Formula & Space group & System & Functional & Remark & Result & experimental value \\
\hline
Sr$_3$Ag$_2$PdZn$_3$Ga$_3$ & Cm & - & DFT-PBEsol & doubtful: it relaxed to a cell whose proportions differ from the given one's by over 8% & near-Fermi-level density of states (DOS, window half-width ≈ 0.4 eV) 0.490 states/eV per atom; maximum zone-centre phonon frequency ω$_{max}$ of the modelled cell 207.9 cm^-1; E$_{mix}$ (ref. SrPdZnGa and SrAgZnGa, both R3m) 6.761 meV/atom & - \\
NiBiSe & Pmn2$_1$ & - & r2SCAN+rVV10 & - & near-Fermi-level density of states (DOS, window half-width ≈ 0.4 eV) 0.519 states/eV per atom & - \\
ZrAuIn & P$\bar{6}$m2 & - & DFT-HSE06 & doubtful: the cell's symmetry or starting geometry may have kept it from a lower structure & near-Fermi-level density of states (DOS, window half-width ≈ 0.4 eV) 0.474 states/eV per atom; maximum zone-centre phonon frequency ω$_{max}$ of the modelled cell 198.6 cm^-1 & - \\
VPt$_3$ & Fmmm & - & rSCAN & - & near-Fermi-level density of states (DOS, window half-width ≈ 0.4 eV) 0.859 states/eV per atom; spin polarization near E$_F$ 37.00 %; largest local spin magnetic moment μ$_{spin}$ 1.277 μ_B & VPt3 (phase not stated): ordered moment 1 μB (for V, 1.7 K, atomically ordered) \\
YTaAs & I4/mmm & - & DFT-PBEsol & doubtful & near-Fermi-level density of states (DOS, window half-width ≈ 0.4 eV) 0.605 states/eV per atom & - \\
paramontroseite vanadium dioxide & - & under biaxial strain of +2.4% in the (010) plane, other dimensions fixed & PBEsol+U & - & near-Fermi-level density of states (DOS, window half-width ≈ 0.4 eV) 0.112 states/eV per atom; spin polarization near E$_F$ 99.97 %; largest local spin magnetic moment μ$_{spin}$ 1.089 μ_B & - \\
ordered Al$_{0.25}$Ga$_{0.75}$Te & Pm$\bar{3}$m & - & DFT-r2SCAN & - & near-Fermi-level density of states (DOS, window half-width ≈ 0.4 eV) 0.368 states/eV per atom; maximum zone-centre phonon frequency ω$_{max}$ of the modelled cell 137.6 cm^-1 & - \\
SrCu$_2$O$_3$ & Cmmm & at a pressure of 15 GPa & mBEEF & - & near-Fermi-level density of states (DOS, window half-width ≈ 0.4 eV) 0.285 states/eV per atom & - \\
HfRuSi & Pnma & - & BEEF-vdW & doubtful: the average over energy may be far from the value at the Fermi level itself, and can even change the other way & near-Fermi-level density of states (DOS, window half-width ≈ 0.4 eV) 0.491 states/eV per atom & - \\
Ti$_8$CO & Fm$\bar{3}$m & - & HSEsol & - & near-Fermi-level density of states (DOS, window half-width ≈ 0.4 eV) 0.725 states/eV per atom; modulus of rigidity (Hill average) 92.33 GPa; VRH Young's modulus 235.5 GPa; maximum zone-centre phonon frequency ω$_{max}$ of the modelled cell 667.5 cm^-1; E$_{mix}$ (ref. Ti$_4$O and Ti$_4$C, both Pm$\bar{3}$m) -31.03 meV/atom; ν$_H$ 0.275 & - \\
LaNiMnGe2 & F222 & - & DFT (LDA) & - & near-Fermi-level density of states (DOS, window half-width ≈ 0.4 eV) 0.857 states/eV per atom; spin polarization near E$_F$ -1.97 %; largest local spin magnetic moment μ$_{spin}$ 2.702 μ_B & - \\
ScZn2 & P-62m & - & HSEsol & - & near-Fermi-level density of states (DOS, window half-width ≈ 0.4 eV) 0.378 states/eV per atom & - \\
Zr3Nb2TiN6 & P3m1 & - & r2SCAN+SOC & - & near-Fermi-level density of states (DOS, window half-width ≈ 0.4 eV) 0.313 states/eV per atom & - \\
Mn$_3$ZnO$_4$ & P$\bar{4}$3m & - & r2SCAN+rVV10 & not the ground state & near-Fermi-level density of states (DOS, window half-width ≈ 0.4 eV) 0.148 states/eV per atom; spin polarization near E$_F$ 98.57 %; largest local spin magnetic moment μ$_{spin}$ 4.207 μ_B; E$_{mix}$ (ref. ZnO and MnO, both F$\bar{4}$3m) -10.23 meV/atom & - \\
Ti$_6$Mn$_4$FeRu & I4/mmm & - & DFT (LDA) & - & near-Fermi-level density of states (DOS, window half-width ≈ 0.4 eV) 0.961 states/eV per atom; largest local spin magnetic moment μ$_{spin}$ 0.000 μ_B & - \\
Cu$_3$S$_2$ & R32 & - & DFT-r2SCAN & - & near-Fermi-level density of states (DOS, window half-width ≈ 0.4 eV) 0.716 states/eV per atom & - \\
ordered Ta$_{0.5}$Nb$_{0.5}$Pt$_4$ & P4/m & - & HSEsol+SOC & - & near-Fermi-level density of states (DOS, window half-width ≈ 0.4 eV) 0.660 states/eV per atom; E$_{mix}$ (ref. TaPt$_4$ and NbPt$_4$, both I4/m) -0.459 meV/atom & - \\
Y$_3$PdLiAg & I4/mmm & - & DFT-r2SCAN & - & near-Fermi-level density of states (DOS, window half-width ≈ 0.4 eV) 0.730 states/eV per atom; maximum zone-centre phonon frequency ω$_{max}$ of the modelled cell 333.0 cm^-1; E$_{mix}$ (ref. Y$_3$PdAg$_2$ and Y$_3$PdLi$_2$, both P4/mmm) -19.95 meV/atom & - \\
tetracobalt nitride & Pm$\bar{3}$m & - & DFT (LDA) & - & near-Fermi-level density of states (DOS, window half-width ≈ 0.4 eV) 1.317 states/eV per atom; spin polarization near E$_F$ -66.32 %; largest local spin magnetic moment μ$_{spin}$ 1.859 μ_B & Co4N (Pm-3m): ordered moment 1.75 μB (film, for Co, 17 K, polarised neutron reflectivity at 0.5 T) \\
TiTa$_2$W$_3$N$_6$ & P3m1 & - & DFT-r2SCAN & - & near-Fermi-level density of states (DOS, window half-width ≈ 0.4 eV) 0.355 states/eV per atom & - \\
PdTe$_3$Se$_2$ & P2/m & - & DFT-HSE06 & - & near-Fermi-level density of states (DOS, window half-width ≈ 0.4 eV) 0.246 states/eV per atom; maximum zone-centre phonon frequency ω$_{max}$ of the modelled cell 215.1 cm^-1 & - \\
HgBe$_3$S$_2$Te$_2$ & Cm & - & DFT (LDA) & - & near-Fermi-level density of states (DOS, window half-width ≈ 0.4 eV) 0.169 states/eV per atom & - \\
MnAl$_2$ & P6/mmm & - & DFT-PBEsol & not the ground state & near-Fermi-level density of states (DOS, window half-width ≈ 0.4 eV) 0.741 states/eV per atom; spin polarization near E$_F$ -13.99 %; maximum zone-centre phonon frequency ω$_{max}$ of the modelled cell 458.2 cm^-1; largest local spin magnetic moment μ$_{spin}$ 1.709 μ_B & - \\
La$_2$AuZn$_3$ & Pmm2 & - & r2SCAN+SOC & - & near-Fermi-level density of states (DOS, window half-width ≈ 0.4 eV) 0.774 states/eV per atom & - \\
ordered LaHf$_{0.5}$Zr$_{0.5}$Ge & C2/m & - & optB88-vdW & - & near-Fermi-level density of states (DOS, window half-width ≈ 0.4 eV) 1.260 states/eV per atom & - \\
Ba$_6$NaCd$_2$In$_3$ & Immm & - & DFT-PBEsol & - & near-Fermi-level density of states (DOS, window half-width ≈ 0.4 eV) 0.809 states/eV per atom; E$_{mix}$ (ref. Ba$_2$CdIn and Ba$_2$NaIn, both Fm$\bar{3}$m) -9.210 meV/atom & - \\
PdAuSn$_4$ & P4/mmm & - & TPSS & - & near-Fermi-level density of states (DOS, window half-width ≈ 0.4 eV) 0.477 states/eV per atom & - \\
TiW$_3$ & C2/m & - & optB86b-vdW & - & near-Fermi-level density of states (DOS, window half-width ≈ 0.4 eV) 0.718 states/eV per atom & - \\
ordered Ba$_{0.5}$Sr$_{0.5}$Mg & P4/mmm & - & HSEsol & - & near-Fermi-level density of states (DOS, window half-width ≈ 0.4 eV) 0.805 states/eV per atom; modulus of rigidity (Hill average) 12.94 GPa; VRH Young's modulus 31.53 GPa; maximum zone-centre phonon frequency ω$_{max}$ of the modelled cell 167.3 cm^-1; E$_{mix}$ (ref. BaMg and SrMg, both Pmma) 9.132 meV/atom; ν$_H$ 0.218 & - \\
B$_5$N$_2$SbPAs & Cm & - & HISS & - & near-Fermi-level density of states (DOS, window half-width ≈ 0.4 eV) 0.021 states/eV per atom & - \\
1T-titanium diselenide & P$\bar{3}$m1 & - & r2SCAN+D3(BJ) & - & near-Fermi-level density of states (DOS, window half-width ≈ 0.4 eV) 0.311 states/eV per atom & - \\
Pd$_9$Ag$_2$Au & P$\bar{3}$m1 & - & WC & - & near-Fermi-level density of states (DOS, window half-width ≈ 0.4 eV) 1.130 states/eV per atom & - \\